Crystal  Symmetry  Functional  Result  expt.
CsCl-type HoRh  -  AM05  lattice constant a 3.355 Å  a = 3.377 Å (CsCl type, 298 K)
chalcopyrite-type zinc silicon phosphide  -  r2SCAN  lattice constant a 5.378 Å; lattice constant c 10.466 Å  a = 5.4, c = 10.441 Å (chalcopyrite, 298 K)
δ-NaAsSe₂  -  LAK  lattice constant a 5.952 Å; lattice parameter b 24.543 Å; lattice constant c 12.059 Å  a = 5.83, b = 24.27, c = 11.82 Å (diffraction, on the paper's own axes)
ZnWO4  P2/c  optB88-vdW  lattice constant a 4.698 Å; lattice parameter b 5.774 Å; lattice constant c 4.957 Å; beta 90.62 degrees  a = 4.68, b = 5.712, c = 4.933 Å (wolframite, powder x-ray diffraction, on the paper's own axes)